Calculated properties

Calculations on GdVO₂(SeO₃)₂ (P2₁/m) with HSE06 yield a calculated smallest direct gap of 2.75 eV.
With HSE06, we obtain for C₁₄H₈O₂N₂Br₂ (P-1) a calculated smallest direct gap of 2.25 eV and a calculated fundamental gap including spin–orbit effects of 1.47 eV.
With r2SCAN+rVV10, we obtain for C10H14B2Cl4MnN2O4 (P-1) a calculated smallest direct gap of 1.28 eV.
With HSE06, we obtain for HgZnO₂ (Pna2₁) a calculated smallest direct gap of 2.92 eV, a calculated fundamental gap including spin–orbit effects of 2.65 eV and a calculated minimum vertical band gap in the presence of SOC of 2.94 eV.
Calculations on AgCd₂GaSe₄ (I-42m) with HSE06 yield a calculated smallest direct gap of 1.44 eV and a calculated fundamental gap including spin–orbit effects of 1.38 eV. Measurements on AgCd2GaSe4 (phase not stated) find a band gap of 1.7 eV (293 K, approximate value). Measurements on AgCd2GaSe4 (Pmn21) find a band gap of 1.7 eV (293 K, optical absorption edge).
With HSE06, we obtain for Pb2CoPuO8 (P2/m) a calculated smallest direct gap of 2.48 eV.
With r2SCAN, we obtain for CdZnO2 (Pc) a calculated smallest direct gap of 0.53 eV.
With HSE06, we obtain for BaAg(SO₄)₂ (C2/m) a calculated smallest direct gap of 2.28 eV.
With HSE06, we obtain for K₃GdGe₃O₈(OH)₂ (Pnma) a calculated smallest direct gap of 5.51 eV.
With HSE06, we obtain for RbK3(NO3)4 (R32) a calculated smallest direct gap of 5.21 eV and a calculated fundamental gap including spin–orbit effects of 5.11 eV.
With HSE06, we obtain for KYb(CO₃)₂ (C2/c) a calculated smallest direct gap of 4.08 eV.
With HSE06, we obtain for Tl₂U₃NpO₁₂ (R-3m) a calculated smallest direct gap of 2.76 eV.